Computed values

Compound & Symmetry & System & Theory & Remark & Result & lab value \\
\hline
Ti2CrIr & P4/mmm & Mn substituting for Cr, 25% Mn & r²SCAN & - & DOS within ~0.4 eV of E_F 0.531 states/eV per atom; spin polarisation of the electronic states near the Fermi level -63.32 % & - \\
Mo2SeTe3 & - & neutral molybdenum antisite on the selenium site (Mo_Se) in a sheet, 36-atom cell & PBEsol & - & separation of the outermost nuclei along the surface normal 4.047 Å; average nearest-neighbor outward relaxation at the defect site 0.018 Å; maximum change in position of a host atom 0.232 Å & - \\
CaCuSn & No. 157 & neutral interstitial calcium (Ca_i), 27-atom cell, from the pure elements & rev-vdW-DF2 & doubtful: it includes the strain energy of another functional's geometry & formation enthalpy 2.39 eV & - \\
Tl2SeCl2Br4 & No. 87 & - & PBEsol & - & lowest ω_opt(Γ) (< 0 if imaginary) -29.83 cm^-1; average high-frequency dielectric constant 5.947; zero-frequency electronic refractive index (directional average) 2.439 & - \\
Ir2Si & Pnma & Bi substituting for Ir (site 1 of 2), 1 in 16 & r²SCAN & - & substitution energy E_sub 3.83 eV & - \\
(110) Al2CS surface & No. 122 & 5.3 Å film & r²SCAN & - & γ_surf 1.66 J/m^2 & - \\
(10-10) Ti2Rh3Cu surface & No. 164 & 3.7 Å film & SOGGA & - & DOS within ~0.2 eV of E_F 0.971 states/eV per atom & - \\
(001) LuVO4 surface & No. 13 & 7.6 Å film & MACE-MPA-0 (machine-learned potential) & - & γ_surf 0.58 J/m^2 & - \\
(10-10) LaC8 surface & No. 191 & 8.6 Å film & PBEsol & - & γ_surf 2.53 J/m^2 & - \\
Ga7P3As2Sb2 & No. 8 & germanium incorporated on the gallium sublattice (Ge_Ga) (site 3 of 7), 7.14% Ge & HSE06 & - & calculated widest gap in the density of states around E_F 0.772 eV; calculated occupied-unoccupied gap 0.000 eV & - \\
MgPSe3 & R-3 & - & PET-OMat-S+D3(BJ) (machine-learned potential) & - & V/N 23.2 Å³ per atom & volume = 23.91 Å³/atom (diffraction) \\
Ba3SiO5 & No. 140 & ruthenium incorporated on the silicon sublattice (Ru_Si), 1 in 4 & r²SCAN & - & substitution energy E_sub 8.38 eV & - \\
Ge3Si13 & No. 5 & neutral germanium vacancy (V_Ge) (site 2 of 2), 48-atom cell & HSE06 & - & calculated occupied-unoccupied gap 0.166 eV & - \\
(100) V5Mo surface & No. 65 & 6.3 Å film & PBEsol & - & γ_surf 2.81 J/m^2 & - \\
(10-10) Mn3Rh2Pt surface & No. 164 & 3.7 Å film & vdW-DF2 & doubtful: it includes the strain energy of another functional's geometry & γ_surf 1.67 J/m^2 & - \\
(100) Pt8Al surface & No. 139 & 4.1 Å film & HSE06 & doubtful: it includes the strain energy of another functional's geometry & γ_surf 2.27 J/m^2 & - \\